{"formula": "SrScIr4", "sg": "F-43m, no. 216", "xc": "GGA-PBEsol", "calculated electronic band gap [eV]": 0.00}
{"formula": "CdGeAs2", "sg": "I-42d", "case": "on the lattice of CdSiAs2", "xc": "WC", "calculated electronic band gap [eV]": 0.00, "lab value": "unstrained CdGeAs2 (I-42d): band gap = 0.53 eV"}
{"formula": "ZnIrP2", "sg": "R3m, no. 160", "xc": "GGA-PBEsol", "calculated electronic band gap [eV]": 0.00}
{"formula": "SnGe8Si", "sg": "Cm, no. 8", "case": "-1.5% biaxial strain in the (001) plane", "xc": "GGA-PBEsol", "calculated electronic band gap [eV]": 0.00}